Compound & Symmetry & Case & Theory & Result & expt. \\
\hline
Sc$_{4}$InN$_{5}$ & I4/mmm, tetragonal & +1.5% biaxial strain in the (001) plane & DFT (PBE) & calculated energy band gap 0.27 eV & - \\
MnNi$_{3}$ & P4/mmm, tetragonal & +0.8% uniaxial strain along [001] & DFT (PBE) & average volume per atom 11.2 Å³ per atom & unstrained MnNi3 (Pm-3m): volume 11.60 Å³/atom (diffraction) \\
Sn2GeSiO8 & I-4 & +1.6% biaxial strain in the (110) plane & PBE+D3(BJ) & calculated energy band gap 1.36 eV & - \\
Zr3CN2 & Immm & +1% uniaxial strain along [001] & CHGNet 0.3.0 (machine-learned potential) & E$_{strain}$ 0.778 meV/atom; σ (uniaxial, tension positive) 1.887 GPa & - \\
SrCd$_{3}$F$_{8}$ & Pm$\bar{3}$m, cubic & - & HSE06@PBE & calculated E$_{g}$ (direct) 5.647 eV & - \\
CuAu-ordered AlGaAs$_{2}$ & P$\bar{4}$m2, tetragonal & - & GFN1-xTB (tight binding) & G$_{VRH}$ 29.37 GPa; VRH-averaged elastic modulus E 76.06 GPa; E − E(Pmn21) -7.07 meV/atom & - \\
WMoTe4 & - & sheet, +1.6% biaxial strain in its plane & DFT (PBE) & calculated E$_{g}$ (direct) 0.938 eV & - \\
Ba$_{3}$MnNb$_{2}$O$_{9}$ (barium manganese niobate) & P$\bar{3}$m1, trigonal & - & DFT (r2SCAN) & largest on-site spin moment 4.490 μB & ordered moment 4.91 μB (for Mn, 1.5 K, neutron powder diffraction) \\